First-principles data

According to r2SCAN+D3(BJ), C10H12Cl2CuN4O2 (P-1) has a largest spin moment on one atom of 0.600 μB.
According to PBEsol, kyanite (Al2SiO5) (P-1) (-1.2% biaxial strain in the (100) plane) has a volume of 9.1 Å³/atom. In the lab, unstrained Al2SiO5 (P-1) shows a volume of 9.13 Å³/atom (diffraction).
According to HSE06+D3, SnTeS4 (P-1, no. 2) has a lattice constant a of 3.706 Å, a lattice constant b of 6.484 Å, a lattice constant c of 6.444 Å, a density of 4.252 g/cm³ and a mean distance to the nearest neighbour of 2.579 Å.
At the MS-B86bl level, Lu5HfN6 (C2/m) shows a calculated band gap of 0.00 eV.
At the HSE06 level, Fe5Ru4Si3 (Imm2, no. 44) (at the lattice parameters of Fe5Co4Si3) shows a net magnetic moment of 1.33 μB/atom.
At the LDA level, MgHgSe2 (C2/m, no. 12) shows a calculated band gap of 0.00 eV.
At the PBEsol level, InCuPbS3 (Ama2) shows a volume of 20.1 Å³/atom.
At the rev-vdW-DF2 level, AlBN2 (Pmm2, no. 25) (pressurized to 4 GPa) shows a calculated smallest direct gap of 2.950 eV.
At the PBEsol level, Hf5Mn4Ru (P4/mmm, no. 123) shows a volume of 15.4 Å³/atom.
According to LDA, KScIn2Br6 (R3, no. 146) (pressurized to 6 GPa) has a calculated band gap of 2.14 eV.
According to PBEsol, Au2AgIn2Sn (R3m, no. 160) (-2.4% (0001) biaxial strain) (remark: doubtful) has an energy relative to the unstrained cell of 6.998 meV/atom.
According to LDA, rock-salt barium sulphide has a Poisson's ratio (Hill average) of 0.271, a longitudinal speed of sound in a polycrystal of 4.400 km/s, a transverse speed of sound in a polycrystal of 2.466 km/s and an elastic Debye temperature of 260.1 K.
At the HSE03 level, CeSn (Pm-3m, no. 221) shows a volume of 30.1 Å³/atom.
At the HSE06 level, RhCu4Al5 (C2/m, no. 12) (+4.5% (010) biaxial strain) shows a density of states within about 0.2 eV of the Fermi level of 0.237 states/eV per atom, an energy relative to the unstrained cell of 38.05 meV/atom and a mean in-plane stress, positive in tension of 8.342 GPa.
According to r2SCAN, Al2GeS (I-42d, no. 122) has a formation energy of -0.51 eV/atom.
At the GW (G0W0@HSE06) level, C2H2N2O (Pnma, no. 62) (pressurized to 4 GPa) shows a calculated smallest direct gap of 7.274 eV.